DFT results

- RbAlPBr in Cc, +1% biaxial strain in the (100) plane: vdW-DF-C09 m_h* (harmonic average over directions) 1.717 m₀, E(ε) − E(0) 0.668 meV atom⁻¹, half-trace of the in-plane stress tensor (compression negative) 0.351 GPa
- Ti2NbVN4 in C2/m, +1.2% biaxial strain in the (001) plane: DFT-PBEsol longest Ti–X distance (X = first-shell neighbor) 2.158 angstrom, out-of-plane strain normal to (001) -0.760 %
- ZnO in Cmc21: DFT-PBE volume per atom 12.4 Å³/atom; vs experiment: ZnO (P63mc): volume = 11.90 Å³/atom (298 K, diffraction)
- Ta3V7Ge6 in P-62m, +4.5% biaxial strain in the (10-10) plane, other dimensions held: SevenNet-0 (machine-learned potential) E(ε) − E(0) 58.32 meV atom⁻¹, half-trace of the in-plane stress tensor (compression negative) 12.24 GPa